| Formula | Symmetry | Method | Bulk modulus [GPa] | experiment |
|---|---|---|---|---|
| CoSi2 | Fm-3m, No. 225 | DFT (r2SCAN) | 197 | CoSi2 (Fm-3m): bulk modulus = 158 GPa (298 K, 660 Å film on Si(100), from fitted C11 and C12, Brillouin scattering) |
| TiAl3 | I4/mmm | DFT (r2SCAN) | 115 | TiAl3 (tI8, I4/mmm): bulk modulus = 105.6 GPa (polycrystal, average of single-crystal constants) |
| Ta | P42/mnm | DFT (r2SCAN) | 203 | Ta (Im-3m): bulk modulus = 200 GPa (298 K, isothermal) |
| NiSi | Pnma, No. 62 | DFT (r2SCAN) | 182 | bulk modulus = 165 GPa (powder, 300 K, synchrotron X-ray diffraction in a diamond anvil cell) |
| Ta2C | P-3m1 | DFT (r2SCAN) | 270 | - |
| V2N | P-31m, No. 162 | DFT (r2SCAN) | 287 | - |